Crystal	Space group	experiment	Method	Formation energy from the elements [eV per atom]
monoclinic NiPt	P2, No. 3	NiPt (P4/mmm): formation enthalpy = -19 kJ/mol, or -0.096 eV/atom (298 K, calorimetry)	PBE	-0.06